formula, space group, system, functional, remark, computed band gap [eV], lab value
orthorhombic Cd2SSeTeZn, No. 44, -, DFT-HSE06, -, 1.43, -
tetragonal ordered In0.75Ga0.25Bi, No. 121, -, SCAN, -, 0.00, -
tetragonal In2S2Se, No. 109, -, DFT-HSE06, -, 2.70, -
AgSr2LaSe4, P2/m, -, DFT-r2SCAN, -, 1.34, -
Ta3NbW2, P4/mmm, -, DFT-HSE06, -, 0.00, -
rhombohedral ordered Mg0.25Hg0.75Se0.25Te0.75, No. 160, -, r²SCAN+D3(BJ), doubtful: the gap is so narrow that the bands may be crossed or inverted, 0.03, -
orthorhombic Al2B3N4P, No. 44, -, DFT (LDA), -, 0.64, -
cubic In2Ni, No. 225, on the lattice of AuIn2, DFT-HSE06, -, 0.00, -
cubic GdInPd2, No. 225, -, DFT-HSE06, -, 0.00, -
tetragonal HgI, No. 139, -, DFT (LDA), -, 1.56, "band gap 2.37 eV (at 300 K, by optical absorption, on a single crystal)"
trigonal B3InP2Sb2, No. 156, -, DFT-r2SCAN, -, 0.00, -
orthorhombic GeP4Si2, No. 74, -, optB86b-vdW, -, 0.00, -